{"compound": "ZrAgYS4", "space_group": "Imma", "method": "r2SCAN", "V/N [Å^3/atom]": 23.6}
{"compound": "Y4O2I3Br", "space_group": "Cm", "method": "r2SCAN+D3(BJ)", "V/N [Å^3/atom]": 28.3}
{"compound": "ordered In3Se0.5S0.5", "space_group": "P2/m", "method": "r2SCAN", "V/N [Å^3/atom]": 26.0}
{"compound": "CsCl-type AgLa", "method": "MACE-MPA-0 (machine-learned potential)", "V/N [Å^3/atom]": 28.1, "experimental value": "volume = 26.58 Å³/atom (diffraction)"}
{"compound": "Y3PS2", "space_group": "P-3m1", "method": "PBEsol", "V/N [Å^3/atom]": 20.9}
{"compound": "AgPd6Fe2", "space_group": "C2/m", "method": "PET-OMat-S (machine-learned potential)", "V/N [Å^3/atom]": 15.0}
{"compound": "InZn3Eu2", "space_group": "Cm", "method": "PBEsol", "V/N [Å^3/atom]": 22.3}
{"compound": "AuHf4C2P", "space_group": "P-6m2", "method": "PET-OMAD-S (machine-learned potential)", "V/N [Å^3/atom]": 15.4}
{"compound": "InSbTe3", "space_group": "P2/m", "method": "rev-vdW-DF2", "V/N [Å^3/atom]": 31.8}
{"compound": "platinum(IV) selenide (PtSe2)", "space_group": "R-3m", "method": "r2SCAN+rVV10", "V/N [Å^3/atom]": 22.0, "experimental value": "PtSe2 (P-3m1): volume = 20.18 Å³/atom (diffraction)"}
{"compound": "Pd2PtZr", "space_group": "P4/mmm", "method": "r2SCAN", "V/N [Å^3/atom]": 16.1}
{"compound": "CdAlAg10", "space_group": "C2/m", "method": "MACE-MPA-0 (machine-learned potential)", "V/N [Å^3/atom]": 18.0}